DFT results

DFT (r2SCAN) run on HfTaGe [I4/mmm], (001) surface (remark: on (001), next to Hf) finished: barrier to splitting gaseous H2 in r2SCAN = 0.211 eV, barrier to splitting adsorbed H2 in r2SCAN = 0.50 eV, transition-state energy for splitting H2 in r2SCAN = 0.21 eV, energy of H2's fragments side by side in r2SCAN = -0.17 eV
DFT (r2SCAN) run on ZrMn2 [P63/mmc] finished: energy of formation = -0.17 eV/atom; vs experiment: formation enthalpy = -74.1 kJ/mol, or -0.256 eV/atom (powder, high-temperature direct synthesis calorimetry)